Simulation summary

Q: What does r2SCAN+D3(BJ)-ATM give for WTa3O8 (I4/mmm)?
A: The electronic density of states near the Fermi level (within about 0.4 eV) is 1.028 states/eV per atom.

Q: What does HSE06 give for Mo2WSiN2 (P4mm) (remark: doubtful: it includes the strain energy of another functional's geometry)?
A: The formation energy is -0.07 eV per atom.

Task: estimate the HSE06 result for YLa2O2 (I4/mmm).
Answer: V/N 29.4 Å^3/atom

Task: estimate the PBEsol result for NpCs2Br6 (Fm-3m) (remark: doubtful).
Answer: calculated E_gap 0.00 eV

Task: estimate the HSE06+D3(BJ) result for VP2O6F2 (P-3).
Answer: total magnetic moment per atom 0.09 μ_B/atom

Q: What does HSE06 give for Ga3Co2Mn (P4/mmm) (at the lattice parameters of MnCo2Al3)?
A: The calculated E_gap is 0.00 eV.

Q: What does rVV10 give for C18H14O2Te2 (P-1) (remark: without LO-TO splitting)?
A: The highest optical phonon frequency at Γ is 3086 1/cm.

Task: estimate the HSE06 result for PtAgCsF6 (P312).
Answer: calculated smallest valence-to-conduction band gap at the same k-point 4.109 eV

Q: What does B3PW91 give for TiNAt (Pmmn)?
A: The calculated E_gap is 0.23 eV.

Task: estimate the r2SCAN+rVV10 result for Se2S (P1) (-2.4% (001) biaxial strain).
Answer: V/N 28.4 Å^3/atom

Q: What does r²SCAN give for Ag2PbS3 (Cc)?
A: The mean Pb-site bond distance (CN = 4) is 2.572 Å.

Q: What does MACE-MPA-0 (machine-learned potential) give for Ta3B4 (Immm) (+1.2% (001) biaxial strain)?
A: The V/N is 10.6 Å^3/atom.
As measured, unstrained Ta3B4 (Immm) has a volume of 10.30 Å³/atom (diffraction).

Task: estimate the PET-MAD-S 1.6+D3(BJ) (machine-learned potential) result for TeAsCl (P3m1).
Answer: frequency of the lowest Γ-point optical mode (negative values denote imaginary frequencies) 83.12 1/cm

Q: What does r²SCAN give for BiIn2As (P-4m2) (at the lattice parameters of In2BiSb)?
A: The K_0 is 26 GPa.

Task: estimate the HSE06 result for Zn3Pd2 (P-3m1) (ε_biax = +3% in the (0001) plane, all other strains zero).
Answer: calculated E_gap 0.00 eV

Q: What does PET-OMat-S (machine-learned potential) give for TiSc4Se3 (Cmmm) (remark: not the ground state)?
A: The V/N is 21.4 Å^3/atom.

Q: What does MACE-MPA-0 (machine-learned potential) give for InNi5Co4 (P4/mmm)?
A: The elastic stiffness c44 is 112.5 GPa, the isotropic Poisson ratio (VRH) is 0.309, the speed of sound (longitudinal, polycrystalline) is 5.607 km s⁻¹, the polycrystalline shear wave velocity is 2.949 km s⁻¹ and the elastic Debye temperature θ_D is 429.6 K.

Task: estimate the PET-MAD-S 1.6 (machine-learned potential) result for cesium hexabromotantalate(V) (CsTaBr6) (R-3).
Answer: formation energy -1.48 eV per atom

Q: What does r²SCAN give for WV2SiGe5 (P1) (under uniaxial strain of -3.6% in the [010] direction, other dimensions fixed)?
A: The average nearest-neighbor distance is 2.529 Å, the minimum distance from V to its nearest neighbors is 2.524 Å and the largest V–ligand distance in the first coordination shell is 2.802 Å.

Task: estimate the PET-OMat-S (machine-learned potential) result for AlV2 (I4/mmm) (at the lattice parameters of Nb2Al).
Answer: K_0 43 GPa

Q: What does BEEF-vdW give for PdTa2Si2 (P4/mbm)?
A: The V/N is 15.3 Å^3/atom.

Task: estimate the r²SCAN result for Ni8Pd2CoMn (P-1) (+0.8% (001) biaxial strain).
Answer: total magnetic moment per atom 1.02 μ_B/atom

Task: estimate the r²SCAN result for Ag3AuO6 (P1).
Answer: V/N 12.7 Å^3/atom

Q: What does optB86b-vdW give for W4TaZrTi2Si4 (Amm2)?
A: The calculated E_gap is 0.00 eV.

Task: estimate the r²SCAN result for molybdenum monophosphide (MoP) (P63/mmc) (ε_biax = +2% in the (0001) plane, all other strains zero).
Answer: average nearest-neighbor distance 2.485 Å, minimum distance from Mo to its nearest neighbors 2.485 Å and largest Mo–ligand distance in the first coordination shell 2.485 Å

Q: What does r²SCAN give for ZrCa2O4 (I4/mmm)?
A: The formation energy is -3.37 eV per atom.

Task: estimate the LDA result for SnY4Te4 (C2/m) (remark: doubtful: it includes the strain energy of another functional's geometry).
Answer: formation energy -1.28 eV per atom

Task: estimate the HISS result for VCsCl6 (C2/m) (remark: without LO-TO splitting).
Answer: highest optical phonon frequency at Γ 371 1/cm

Q: What does r²SCAN give for CoMoSi (F-43m) (remark: without LO-TO splitting)?
A: The highest optical phonon frequency at Γ is 323 1/cm.

Q: What does r²SCAN give for Y2In2Ge2N (I4/mmm)?
A: The V/N is 21.5 Å^3/atom.

Task: estimate the HSE06 result for hexagonal ε-niobium mononitride (at a pressure of 3 GPa).
Answer: calculated E_gap 0.00 eV
When NbN (phase not stated) at ambient pressure is measured, the band gap is 0 eV (a metal, no gap).

Task: estimate the vdW-DF-cx result for HfAl2PbO6 (Amm2).
Answer: average electron effective mass 0.73 m0